Calculated properties

- wurtzite MgO (P6₃mc, no. 186): a learned potential, harmonic, on a structure that the potential relaxed and DFT didn't MLIP-predicted lowest ω_opt(Γ) (< 0 if imaginary) 203 cm^-1, ML-potential frequency of the top Gamma-point phonon excluding the LO shift 550 cm^-1, MLIP-predicted frequency of the softest cell-doubling mode (negative for an unstable mode) 146 cm^-1, most negative phonon frequency (MLIP, 0 if no imaginary modes) 0 cm^-1, phonon ω_max (MLIP) 770 cm^-1, average vibrational frequency calculated with a machine-learned force field 414 cm^-1 [expt.: MgO (rocksalt, Fm-3m): highest zone-centre phonon 396 cm⁻¹ (single crystal, 300 K, infrared spectroscopic ellipsometry)]
- orthorhombic Sc₂Pt₆Ga₁₅ (Cmcm, no. 63), element: Sc: a learned potential, harmonic, on a structure that the potential relaxed and DFT didn't MLIP-predicted lowest ω_opt(Γ) (< 0 if imaginary) 40 cm^-1, ML-potential frequency of the top Gamma-point phonon excluding the LO shift 266 cm^-1, MLIP-predicted frequency of the softest cell-doubling mode (negative for an unstable mode) 23 cm^-1, most negative phonon frequency (MLIP, 0 if no imaginary modes) 0 cm^-1, phonon ω_max (MLIP) 266 cm^-1, average vibrational frequency calculated with a machine-learned force field 151 cm^-1
- Sr6Tl2Ga9Al6Ge31 (R3), element: Sr: a learned potential, harmonic, on a structure that the potential relaxed and DFT didn't MLIP-predicted lowest ω_opt(Γ) (< 0 if imaginary) 16 cm^-1, ML-potential frequency of the top Gamma-point phonon excluding the LO shift 345 cm^-1, MLIP-predicted frequency of the softest cell-doubling mode (negative for an unstable mode) 14 cm^-1, most negative phonon frequency (MLIP, 0 if no imaginary modes) 0 cm^-1, phonon ω_max (MLIP) 345 cm^-1, average vibrational frequency calculated with a machine-learned force field 159 cm^-1
- orthorhombic Hf₃Ni₂Si₃ (Cmcm, no. 63): a learned potential, harmonic, on a structure that the potential relaxed and DFT didn't MLIP-predicted lowest ω_opt(Γ) (< 0 if imaginary) 73 cm^-1, ML-potential frequency of the top Gamma-point phonon excluding the LO shift 410 cm^-1, MLIP-predicted frequency of the softest cell-doubling mode (negative for an unstable mode) 41 cm^-1, most negative phonon frequency (MLIP, 0 if no imaginary modes) 0 cm^-1, phonon ω_max (MLIP) 416 cm^-1, average vibrational frequency calculated with a machine-learned force field 222 cm^-1
- rhombohedral PbReO₃F₃ (R3, no. 146): a learned potential, harmonic, on a structure that the potential relaxed and DFT didn't MLIP-predicted lowest ω_opt(Γ) (< 0 if imaginary) 40 cm^-1, ML-potential frequency of the top Gamma-point phonon excluding the LO shift 990 cm^-1, MLIP-predicted frequency of the softest cell-doubling mode (negative for an unstable mode) 13 cm^-1, most negative phonon frequency (MLIP, 0 if no imaginary modes) 0 cm^-1, phonon ω_max (MLIP) 1002 cm^-1, average vibrational frequency calculated with a machine-learned force field 328 cm^-1
- PbReO4F (Pcca): a learned potential, harmonic, on a structure that the potential relaxed and DFT didn't MLIP-predicted lowest ω_opt(Γ) (< 0 if imaginary) -33 cm^-1, ML-potential frequency of the top Gamma-point phonon excluding the LO shift 1016 cm^-1, MLIP-predicted frequency of the softest cell-doubling mode (negative for an unstable mode) -20 cm^-1, most negative phonon frequency (MLIP, 0 if no imaginary modes) -33 cm^-1, phonon ω_max (MLIP) 1017 cm^-1
- KBa6In2O6 (I4/mmm): a learned potential, harmonic, on a structure that the potential relaxed and DFT didn't MLIP-predicted lowest ω_opt(Γ) (< 0 if imaginary) 28 cm^-1, ML-potential frequency of the top Gamma-point phonon excluding the LO shift 399 cm^-1, MLIP-predicted frequency of the softest cell-doubling mode (negative for an unstable mode) -26 cm^-1, most negative phonon frequency (MLIP, 0 if no imaginary modes) -26 cm^-1, phonon ω_max (MLIP) 401 cm^-1
- CoSnNb2O8 (C2): a learned potential, harmonic, on a structure that the potential relaxed and DFT didn't MLIP-predicted lowest ω_opt(Γ) (< 0 if imaginary) 69 cm^-1, ML-potential frequency of the top Gamma-point phonon excluding the LO shift 828 cm^-1, MLIP-predicted frequency of the softest cell-doubling mode (negative for an unstable mode) 52 cm^-1, most negative phonon frequency (MLIP, 0 if no imaginary modes) 0 cm^-1, phonon ω_max (MLIP) 857 cm^-1, average vibrational frequency calculated with a machine-learned force field 378 cm^-1